Simulation summary

[DFT-r2SCAN] LiRuO3 in R3c: cell volume per atom = 10 Å3/atom
[r2SCAN+rVV10] Zr2PON in Pnma, #62: mass density = 5.62 g cm⁻³, formation energy with respect to competing phases = 4 meV atom⁻¹, energy of cohesion = 6.92 eV/atom
[DFT-r2SCAN] Cr5Ta4B8 in I4/m, #87, ISPIN = 1: bulk elastic modulus = 293 GPa
[DFT-r2SCAN] Re3C in R-3m, #166: computed E_gap = 0.0 eV
[DFT-r2SCAN] BeB12N2 in R-3m, (10-11) surface (remark: may be polar): surface energy σ = 3.4 J/m2
[DFT-PBEsol] Al4Ga2FeLa in P4/mmm, #123: magnetic moment = 0.0 μ_B/atom
[DFT-r2SCAN] RhScSrS4 in P2_1/m, #11, ISPIN = 1: cell volume per atom = 20 Å3/atom
[DFT-r2SCAN] Ir2Ba2S5 in P2_1/m, #11: cell volume per atom = 24 Å3/atom
[DFT-r2SCAN] CeMnFeB6 in Pbam, (311) surface: surface energy σ = 2.0 J/m2
[DFT-r2SCAN] ZrB8 in C2/m, #12: cell volume per atom = 8 Å3/atom
[DFT-r2SCAN] Cs2SiF6 in Fm-3m, #225: cell volume per atom = 19 Å3/atom; vs observed: volume 19.52 Å³/atom (diffraction)
[DFT-r2SCAN] SnPbSr2 in Amm2, #38: bulk elastic modulus = 33 GPa
[r2SCAN+U] KV4O8(PO4)·4H2O in P2/c, #13: cell volume per atom = 11 Å3/atom
[DFT-r2SCAN] ZrIr2Pt in P4/mmm, (212) surface: surface energy σ = 2.7 J/m2
[DFT-r2SCAN] GdRuO4 in Pc, (011) surface (remark: may be polar): surface energy σ = 1.3 J/m2
[DFT-r2SCAN] full-Heusler AlFeCo2: highest magnetic moment on any atom = 2.93 μB, volume magnetization μ0M = 1.29 T, absolute spin polarisation at the Fermi level = 64 %; vs observed: saturation magnetisation 1.23 T (bulk); CoFe0.5Al0.5 (Pm-3m): ordered moment 2.68 μB (film, 10 nm, for Fe, 300 K, XMCD sum rules)
[r2SCAN+rVV10] Ag2TeS3 in Cc, #9: cell volume per atom = 23 Å3/atom; vs observed: volume 22.90 Å³/atom (diffraction)
[r2SCAN+rVV10] ScAuTe3 in P2/m, #10: mass density = 7.06 g cm⁻³, formation energy with respect to competing phases = 142 meV atom⁻¹, energy of cohesion = 3.72 eV/atom, density of states at the Fermi level = 0.23 per eV per atom
[DFT-r2SCAN] CaIrAs in P213: r2SCAN resistivity of a square wire of width 8 nm at 300 K = 71.2 μΩ-cm
[DFT-r2SCAN] Nb2MgN4 in P4_12_12, #92: E_f = -1.1 eV/atom
[DFT-HSE06] Sr2MgIrO6 in I4/m: computed E_gap = 1.5 eV
[r2SCAN+U] CrGaCuO4 in Imma, #74: highest magnetic moment on any atom = 2.43 μB, volume magnetization μ0M = 0.00 T, ferromagnetic stabilization energy relative to the lowest competing magnetic order = -27 meV per magnetic atom
[r2SCAN+U] MoNiNaO5F in P-1, #2, ISPIN = 1: mass density = 3.91 g cm⁻³, density of states at the Fermi level = 0.327 per eV per atom
[r2SCAN+rVV10] NiS2 in Pnnm: mass density = 4.41 g cm⁻³, formation energy with respect to competing phases = 11 meV atom⁻¹, energy of cohesion = 4.14 eV/atom; vs observed: NiS2 (Pa-3): density 4.39 g/cm³
[r2SCAN+rVV10] CrBi3As in P-1: E_f = -0.1 eV/atom
[DFT-r2SCAN] Au2RuO3 in Pm: E_f = -0.6 eV/atom
[DFT-HSE06] NiAs-type MnSe in P63/mmc: computed E_gap = 2.2 eV; vs observed: MnSe (NaCl type, Fm-3m): band gap 2.5 eV
[r2SCAN+rVV10] ZrMnSe3 in P2_1/m, #11: magnetic moment = 0.0 μ_B/atom
[r2SCAN+rVV10] In3Co3P4 in Cmc2_1, #36, ISPIN = 1: cell volume per atom = 16 Å3/atom
[DFT-r2SCAN] GaIrMn2 in I-4m2, #119: highest magnetic moment on any atom = 3.67 μB, volume magnetization μ0M = 0.01 T, absolute spin polarisation at the Fermi level = 61 %, ferromagnetic stabilization energy relative to the lowest competing magnetic order = -178 meV per magnetic atom
[DFT-r2SCAN] ZrBa3O5 in P-4n2, #118: mass density = 5.94 g cm⁻³, formation energy with respect to competing phases = 10 meV atom⁻¹, energy of cohesion = 6.12 eV/atom
[DFT-r2SCAN] Ti2Mn3Al in Cmcm: computed E_gap = 0.0 eV